tetragonal ZrRu2Zn (space group P4/mmm) / HSE / calculated bandgap: 0.00 eV
monoclinic ordered In0.5Al0.25Ga0.25As0.5Sb0.5 (space group Pm), -3% equibiaxial strain in (001) / PET-OMAD-S (machine-learned potential) / energy relative to the unstrained structure: 15.82 meV atom⁻¹ / mean in-plane normal stress in the tension-positive convention: -2.963 GPa
inverse Heusler Mn2RuSn (space group F-43m), biaxially strained by -1.5% in the (111) plane, cell otherwise fixed / r²SCAN (remark: without LO-TO splitting) / ω_max(Γ): 255 cm⁻¹
hexagonal Pd6GeSi2 (space group P-62m) / OFR2 / volume: 14.3 Å^3/atom
GaAl3P3Sb (space group Cm) / HISS / calculated bandgap: 1.40 eV
L21 MnCo2Ge, at 5 GPa / HSE / total magnetic moment per atom: 1.32 μB per atom; vs experimental value: MnCo2Ge (Fm-3m) at ambient pressure: saturation moment per atom 1.27 μB (low temperature compared to Tc, SQUID magnetometry)
orthorhombic Ca2CuO3 (space group Immm) / PET-OMat-S (machine-learned potential) / volume: 12.8 Å^3/atom; vs experimental value: volume 12.56 Å³/atom (diffraction)
rhombohedral ordered Sn0.6Si0.4 (space group R3m) / r²SCAN / maximum zone-centre vibrational frequency of the computational cell: 439.1 cm⁻¹